First-principles data

Within r2SCAN, Zn2Mn2S3Te (Pm) is found to have a ΔHf of -0.8 eV atom⁻¹. Within PET-OMAD-S (machine-learned potential), powellite (CaMoO4) (remark: without LO-TO splitting) is found to have a highest optical phonon frequency at Γ of 863 1/cm. In the lab, it shows a highest zone-centre phonon of 880 cm⁻¹ (scheelite, powder, Raman). Bi2IO4Tm (P4/mmm) was studied in r2SCAN, where its V/N equals 18 Å^3/atom. Experimentally, it has a volume of 18.01 Å³/atom (diffraction). Within SG4, delta-Al3Pd2 (remark: without LO-TO splitting) is found to have a highest optical phonon frequency at Γ of 342 1/cm. Within r2SCAN, MgAg2Cu (I4/mmm) (remark: without LO-TO splitting) is found to have a highest optical phonon frequency at Γ of 262 1/cm. Within r2SCAN, LaNiPdAs2 (I-4m2) (+1.5% biaxial strain in the (110) plane) is found to have an electronic DOS in a window of about ±0.2 eV centered on the Fermi energy of 0.396 states/eV per atom, a ΔE vs. the undeformed cell of 3.650 meV per atom and an average in-plane stress (tensile positive) of 2.019 GPa. Ge2S2SnTe (P3m1) was studied in r²SCAN+SOC, where its V/N equals 25 Å^3/atom. Hg2MgO5Zn2 (R3m) was studied in SevenNet-l3i5 (machine-learned potential), where its c44 equals 19.94 GPa, its ν (Hill average) equals 0.380, its speed of sound (longitudinal, polycrystalline) equals 4.358 km/s, its speed of sound (shear waves, polycrystal) equals 1.916 km/s and its Debye temperature from elastic wave velocities equals 263.2 K. CuAlI4 (I-4) was studied in PET-MAD-S 1.6 (machine-learned potential), where its V/N equals 37 Å^3/atom. Within LDA (VWN), Au5Ge (C2/m) is found to have an electronic DOS in a window of about ±0.2 eV centered on the Fermi energy of 0.336 states/eV per atom. Within HSE06, AgCCo3 (Pm-3m) is found to have an electronic DOS in a window of about ±0.2 eV centered on the Fermi energy of 0.130 states/eV per atom, a spin polarisation near the Fermi level of 20.53 % and a highest spin moment of any atom of 2.032 Bohr magnetons. Within HSE06, BiCd2O6Y (R3) (remark: without LO-TO splitting) is found to have a highest optical phonon frequency at Γ of 654 1/cm. IrTi5 (P4/mmm) was studied in r2SCAN, where its electronic DOS in a window of about ±0.2 eV centered on the Fermi energy equals 1.135 states/eV per atom, its direction-averaged Drude plasma frequency equals 4.233 eV, its bare in-plane plasma frequency ωp,ab equals 4.895 eV, its c-axis Drude plasma frequency equals 2.412 eV, its direction-averaged ρλ equals 8.854 10⁻¹⁶ Ω m² and its basal-plane ρλ equals 6.650 10⁻¹⁶ Ω m². HfNbMo3 (R3m) was studied in PBEsol, where its bulk resistivity at room temperature equals 10 micro-ohm cm. Within PBEsol, Te (R-3) is found to have a bulk elastic modulus of 26 GPa. In experiments on Te (P3121), the bulk modulus is 23 GPa (measurement temperature between 1 and 300 K). Within PBEsol, LiLa2AuO2Te2 (P-4m2) (remark: doubtful: two programs disagree under PBEsol) is found to have a CBM effective mass of 0.26 m_0.